In experiments on LuFe2 (Fd-3m), the ordered moment is 1.67 μB (for Fe, polarized neutron scattering). According to HSEsol, C15 LuFe2 has a local spin moment on Lu of 0.55 Bohr magnetons and a local spin moment on Fe of 2.92 Bohr magnetons.